DFT results

Q: What does SevenNet-l3i5 (machine-learned potential) give for ordered Ge0.25Si0.75O2 (C2/m, No. 12) (under uniaxial strain of -1% in the [001] direction)?
A: The ΔE vs. the undeformed cell is 0.707 meV per atom and the axial stress under uniaxial loading (tensile positive) is -2.698 GPa.

Task: estimate the PET-MAD-S 1.6 (machine-learned potential) result for Bi2GeSe2Te2 (R3m, No. 160).
Answer: bulk modulus K 36 GPa

Task: estimate the HSE06@PBE result for a nanosheet of Bi2SrTe4.
Answer: electron affinity 4.11 eV

Task: estimate the r²SCAN result for BeSiZr (P63/mmc, No. 194) (biaxial ε∥ = +1.5%, (10-10) plane).
Answer: ΔE vs. the undeformed cell 6.169 meV per atom and avg. in-plane stress (+ = tension) 4.525 GPa

Q: What does PBE give for FeMnO6P2 (R3, No. 146)?
A: The lattice parameter a is 5.624 Å, the c is 17.16 Å, the density is 2.847 g/cc, the nearest-neighbor distance averaged over all atoms is 1.659 Å, the minimum first-shell distance around Mn is 2.026 Å and the longest Mn bond length in the first coordination shell is 2.026 Å.

Q: What does LDA give for ordered Pd2In0.5Ga0.5 (P-6m2, No. 187)?
A: The near-Fermi-level density of states (DOS, window half-width ≈ 0.2 eV) is 0.286 states/eV per atom.

Q: What does PBE give for antiperovskite CNi3Zn (biaxial ε∥ = +2%, (001) plane)?
A: The volume per atom is 11.0 Å^3/atom.

Task: estimate the PBEsol result for BiRuFe2O6 (R3) (at 2.5 GPa) (remark: not the ground state).
Answer: near-Fermi-level density of states (DOS, window half-width ≈ 0.2 eV) 0.611 states/eV per atom, spin polarization ratio near the Fermi energy -73.29 % and largest atomic spin magnetic moment 3.480 μ_B

Q: What does PBE give for Mn2SnV (Fm-3m, No. 225)?
A: The net spin moment is 0.24 Bohr magnetons per atom.

Task: estimate the PBE result for chalcopyrite CuAlS2 (I-42d) (+2% uniaxial strain along [100], other dimensions held).
Answer: nearest-neighbor distance averaged over all atoms 2.305 Å, minimum first-shell distance around S 2.292 Å and longest S bond length in the first coordination shell 2.344 Å

Q: What does rigid-ion Morse (force field) give for O3SrZr (Imma, No. 74) (sheared by +2.4% between the [010] and [001] axes)?
A: The ΔE vs. the undeformed cell is 1.766 meV per atom and the stress in shear is 1.669 GPa.

Q: What does PBEsol give for SnSi2Ge3 (P3m1) (+2.4% uniaxial strain along [1-100], other dimensions held)?
A: The nearest-neighbor distance averaged over all atoms is 2.467 Å, the minimum first-shell distance around Ge is 2.401 Å and the longest Ge bond length in the first coordination shell is 2.580 Å.

Q: What does PBEsol give for ordered NiGe0.5Si0.5 (P21/m, No. 11)?
A: The E_f is -0.48 eV/atom.

Task: estimate the PET-OMat-S (machine-learned potential) result for CuCoPtNi (Pmmm).
Answer: Hill shear modulus 73.69 GPa and Hill-averaged Young's modulus 193.4 GPa

Task: estimate the PBEsol result for HfN2Nb (P-6m2, No. 187).
Answer: volume per atom 10.9 Å^3/atom

Q: What does PET-MAD-S 1.6+D3(BJ) (machine-learned potential) give for a nanosheet of GaTe (uniaxially strained in-plane by +2%, normal to a shortest lattice vector)?
A: The ΔE vs. the undeformed cell is 2.557 meV per atom and the uniaxial membrane stress (negative in compression) is 1.142 N/m.

Task: estimate the r²SCAN result for Al2GaInN4 (Pm, No. 6).
Answer: volume per atom 11.9 Å^3/atom

Task: estimate the PBE result for O5Ta2 (Pmm2, No. 25) (under uniaxial strain of -2.4% in the [010] direction).
Answer: calculated Eg (direct) 2.797 eV
In the lab, unstrained O5Ta2 (Amm2) shows a band gap of 4.0 eV (powder, diffuse reflectance).

Task: estimate the HSE06@PBE result for Cs4I12SnZr (R-3m, No. 166).
Answer: calculated bandgap 1.36 eV

Q: What does MACE-MPA-0+D3(BJ) (machine-learned potential) give for LaTiAl2O6 (I-42m)?
A: The volume per atom is 10.0 Å^3/atom.

Q: What does PBEsol give for MnMoP2 (P-6m2, No. 187) (P = 3 GPa)?
A: The lattice parameter a is 3.182 Å, the c is 11.75 Å, the density is 6.859 g/cc and the nearest-neighbor distance averaged over all atoms is 2.316 Å.

Task: estimate the PET-OMAD-S (machine-learned potential) result for C2Hf3N6Nb5 (Amm2, No. 38) (biaxial ε∥ = -1%, (001) plane).
Answer: volume per atom 10.9 Å^3/atom

Q: What does r²SCAN give for HfN (F-43m, No. 216)?
A: The near-Fermi-level density of states (DOS, window half-width ≈ 0.2 eV) is 0.299 states/eV per atom.

Task: estimate the LDA result for B4Cr4FeMn (P4/m, No. 83).
Answer: net spin moment 0.20 Bohr magnetons per atom

Q: What does LDA give for a nanosheet of HgI2?
A: The calculated bandgap is 1.88 eV.

Task: estimate the r²SCAN result for a nanosheet of CdI2.
Answer: IP 6.70 eV

Q: What does r²SCAN give for Ti2Ru4PtAl3 (R3m) (+3% uniaxial strain along [0001], other dimensions held) (remark: doubtful)?
A: The ΔE vs. the undeformed cell is 13.01 meV per atom.

Q: What does r2SCAN+D3(BJ) give for In2SSe2 (P-3m1, No. 164) (biaxial ε∥ = -2%, (0001) plane)?
A: The ΔE vs. the undeformed cell is 8.617 meV per atom and the avg. in-plane stress (+ = tension) is -2.832 GPa.

Q: What does HSE06@PBE give for Al2GaSb3 (P3m1, No. 156) (P = 1 GPa)?
A: The calculated Eg (direct) is 1.220 eV.

Q: What does SevenNet-l3i5 (machine-learned potential) give for tetragonal scheelite BiO4V (under uniaxial strain of -1.5% in the [110] direction)?
A: The ΔE vs. the undeformed cell is 1.254 meV per atom and the axial stress under uniaxial loading (tensile positive) is -2.027 GPa.

Q: What does PBE give for Ge3Ta5 (P63/mcm, No. 193)?
A: The E_f is -0.27 eV/atom.

Task: estimate the vdW-DF-C09 result for a nanosheet of ClOV (in-plane εxx = εyy = -1%).
Answer: net spin moment 0.67 Bohr magnetons per atom